[GGA-PBEsol] Cs2PdF6 [Fm-3m]: volume = 19.9 Å³ per atom [observed: volume = 20.25 Å³/atom (diffraction)]
[WC] Pt2Ni2AgRu3 [I4mm]: density of states within about 0.2 eV of the Fermi level = 1.521 states/eV per atom